Calculated properties

SbIn [C2/m]
functional: PBE
calculated bandgap energy: 0.00 eV
lab value: SbIn (sphalerite, F-43m): band gap = 0.17 eV (300 K, direct)

HfCl4 [P2/c], [010], [001] shear strain component = +2.25%
functional: LDA
calculated bandgap energy: 3.58 eV

Ti5TaO10 [Amm2]
functional: PBEsol
calculated bandgap energy: 0.00 eV

WO3 [P4/nmm]
functional: HSE06@PBE
calculated bandgap energy: 2.21 eV
lab value: WO3 (P21/c): band gap = 2.75 eV

B2 KBr
functional: GW (G0W0@PBE)
calculated bandgap energy: 6.28 eV
lab value: KBr (Fm-3m): band gap = 7.4 eV

Cd3HgO4 [P4/mmm], same cell size and shape as MnCd3O4
functional: WC
calculated bandgap energy: 0.00 eV

InTe, 2D sheet, same cell size and shape as InSe
functional: PBE+D3(BJ)+SOC
calculated bandgap energy: 0.76 eV

In2Al3NP4 [Cm], +2% biaxial strain parallel to (010), zero out-of-plane strain
functional: HSE06@PBE
calculated bandgap energy: 1.10 eV

BaPbSn2O6 [I4mm], on the lattice of BaPbTi2O6
functional: HSE06
calculated bandgap energy: 3.71 eV

ZnS [P6_3mc]
functional: PBEsol
calculated bandgap energy: 2.09 eV
lab value: ZnS (phase not stated): band gap = 3.6 eV (bulk)

Co3NiCu3Zn [P-6m2], under 8 GPa
functional: PBEsol
calculated bandgap energy: 0.00 eV

ZrMo5N6 [C2/m]
functional: SCAN
calculated bandgap energy: 0.00 eV

GeSiO4 [Cmmm]
functional: HSE06
calculated bandgap energy: 4.78 eV

NbMoN2 [P-3m1], +2% biaxial strain in the (11-20) plane
functional: WC
calculated bandgap energy: 0.00 eV

HfZrO4 [P-4m2], under 8 GPa
functional: HSE06@PBE
calculated bandgap energy: 6.23 eV

Cd3MnS4 [Pmm2]
functional: HSE06
calculated bandgap energy: 2.32 eV

Pb2SnSe2Te [I4mm]
functional: PBE0@PBE
calculated bandgap energy: 0.58 eV

ZrRuN2 [R-3m], [0001], [1-100] shear strain component = +3.6%
functional: HSE06@PBE
calculated bandgap energy: 1.61 eV

defect chalcopyrite CdGa2Se4, under biaxial strain of -1% in the (001) plane
functional: revTPSS
calculated bandgap energy: 1.49 eV
lab value: unstrained CdGa2Se4 (I-4): band gap = 2.43 eV (single crystal, photoelectric measurements)

ZrTiO4 [Cmmm], -0.8% biaxial strain in the (100) plane
functional: r2SCAN
calculated bandgap energy: 2.58 eV
lab value: unstrained ZrTiO4 (alloy, Pbcn): band gap = 3.65 eV (diffuse reflectance at room temperature)

Co3NiSi8 [I4/mmm], under biaxial strain of +2.25% in the (001) plane
functional: PBE
calculated bandgap energy: 0.00 eV

Ge2Sb2O5 [P-3m1]
functional: HSEsol
calculated bandgap energy: 0.00 eV

In5P3As2 [R3m], under biaxial strain of -1.2% in the (0001) plane
functional: PBEsol
remark: doubtful: the gap is so narrow that the bands may be crossed or inverted
calculated bandgap energy: 0.11 eV
lab value: In5P3As2 (alloy, F-43m): band gap = 0.93 eV (film, 4 K, photoluminescence)

LiBaAs [P-6m2], under biaxial strain of -1.2% in the (0001) plane
functional: PBE
calculated bandgap energy: 0.60 eV

TiCrN2 [P4/mmm], under biaxial strain of +1.2% in the (110) plane
functional: r2SCAN+rVV10
calculated bandgap energy: 0.00 eV

K4HgP2 [R-3m]
functional: SCAN
calculated bandgap energy: 1.33 eV

wurtzite MgS [P63mc]
functional: PBE0@PBE
calculated bandgap energy: 5.19 eV

CsKNO8Br [I-4m2]
functional: LDA
calculated bandgap energy: 0.00 eV

Mo2S3Te [P3m1]
functional: HSE06@PBE
calculated bandgap energy: 0.84 eV

rhombohedral Bi [R-3m], +1.5% uniaxial strain along [1-100]
functional: AM05
calculated bandgap energy: 0.00 eV
lab value: unstrained Bi (R-3m): smallest direct gap = 0.01 eV (semimetal, gap at L point, approximate)

ZrTi2Si3O12 [P1]
functional: PBEsol
calculated bandgap energy: 4.14 eV

GeSi3O8 [Cmmm], -3% biaxial strain in the (010) plane
functional: HSE06@PBE
calculated bandgap energy: 6.28 eV